AgGe2As3 [Imm2] / PET-OMat-S (machine-learned potential) / E$_{form}$: 0.03 eV atom⁻¹
yttrium ruthenium aluminum phosphide (YRu$_3$AlP) [No. 187] / HSEsol (remark: doubtful) / density of states N(E) averaged over approximately E$_F$ ± 0.2 eV: 0.646 states/eV per atom
intermetallic MnCr$_2$Co$_3$ [No. 12], using the MnPt$_2$Co$_3$ cell parameters / r²SCAN+rVV10 / density of states N(E) averaged over approximately E$_F$ ± 0.2 eV: 1.093 states/eV per atom / spin polarisation near the Fermi level: 48.68 % / largest local magnetic moment (spin contribution): 3.845 μ_B
SrC4O4 [I41/amd] / PBEsol / computed bandgap energy: 3.79 eV
intermetallic VMnFeZn [No. 216] / WC (remark: doubtful) / density of states N(E) averaged over approximately E$_F$ ± 0.2 eV: 0.860 states/eV per atom / Fermi-surface average of v$_F$: 1.841 10⁵ m/s / spin polarisation near the Fermi level: -84.20 % / largest local magnetic moment (spin contribution): 1.677 μ_B
Hf2Zr2N3 [R3m], +0.8% uniaxial strain along [0001] / r2SCAN / mean ε$_{trans}$: -0.196 %
CdTiO3 [Pmc21] / LDA (remark: doubtful: it includes the strain energy of another functional's geometry) / energy relative to the Pna21 phase: 0.17 meV atom⁻¹
RbNaCdTe2 [Cm] / r2SCAN / computed bandgap energy: 1.73 eV
strontium tungsten fluoride (SrWF$_6$) [No. 225] / PET-OMat-S (machine-learned potential) / bulk modulus B: 48 GPa
TeSe [No. 1], +1% uniaxial strain parallel to [100] / HSE06+D3 (remark: doubtful: the step to a band edge, which was taken from another method's bands, may not hold here) / computed E$_g$^dir: 1.575 eV; vs lab value: unstrained Se0.5Te0.5 (alloy, P3121): optical gap = 0.75 eV (approximate, nominal composition, optical absorption)
beta-HgS, -3.6% uniaxial strain parallel to [111] / LDA / computed bandgap energy: 0.00 eV; vs lab value: HgS (F-43m): optical gap = 0.54 eV (film, absorption edge from transmission and reflection)
mercury cadmium selenide (HgCd$_4$Se$_5$) [No. 82] / PET-OMAD-S (machine-learned potential) / C$_{44}$: 21.70 GPa / ν$_{VRH}$: 0.369 / longitudinal sound speed in the polycrystalline material: 3.395 km s⁻¹ / v$_t$ (polycrystal): 1.548 km s⁻¹ / θ$_D$^el: 170.6 K
C$_{20}$H$_{20}$S$_2$ [No. 2], at 2 gigapascals / r2SCAN (remark: doubtful) / electron effective mass: 2.28 m₀
intermetallic MoNi$_7$ [No. 225] / r²SCAN-L (remark: doubtful: the average over energy may be far from the value at the Fermi level itself, and can even change the other way) / density of states N(E) averaged over approximately E$_F$ ± 0.2 eV: 1.189 states/eV per atom
intermetallic NiPd$_4$In [No. 65] / r2SCAN / density of states N(E) averaged over approximately E$_F$ ± 0.2 eV: 0.656 states/eV per atom / spin polarisation near the Fermi level: -45.97 % / largest local magnetic moment (spin contribution): 0.855 μ_B
niobium ruthenium iridium oxide (Nb$_2$RuIrO$_8$) [No. 44] / MS1 / magnetic moment: 0.08 Bohr magnetons per atom
intermetallic Cu$_4$MgCd$_3$Bi$_4$ [No. 215] / PET-OMAD-S (machine-learned potential) / wavenumber of the lowest-lying optical phonon at the Brillouin zone centre (negative if imaginary): 53.80 cm⁻¹
Ta3MoCo2Cu2 [P4mm] / EAM (force field) (remark: doubtful: it relaxed to a cell whose proportions differ from the given one's by over 8%) / wavenumber of the lowest-lying optical phonon at the Brillouin zone centre (negative if imaginary): 19.19 cm⁻¹
cesium yttrium scandium oxide (Cs$_2$YScO$_4$) [No. 164] / r2SCAN / C$_{13}$: 34.11 GPa / C$_{33}$: 174.0 GPa / C$_{44}$: 26.92 GPa / ν$_{VRH}$: 0.281 / longitudinal sound speed in the polycrystalline material: 5.321 km s⁻¹ / v$_t$ (polycrystal): 2.938 km s⁻¹
Sc3Au2Ga4 [C2/m] / HSE06 / V/N: 18.3 Å³ per atom
CoTeCl [C2/m] / rev-vdW-DF2 / V/N: 21.1 Å³ per atom
cubic TiSrO$_3$ [No. 221], under +4.5% shear between [001] and [110] / rigid-ion Morse (force field) / E(ε) − E(0): 9.615 meV atom⁻¹ / shearing stress: 5.674 GPa
molybdenum tin sulfide (Mo$_2$SnS$_6$) [No. 164], using the Zr$_2$SnS$_6$ cell parameters / r2SCAN / computed bandgap energy: 0.00 eV
intermetallic Cd$_3$HfRh$_8$ [No. 156] / BEEF-vdW / V/N: 16.7 Å³ per atom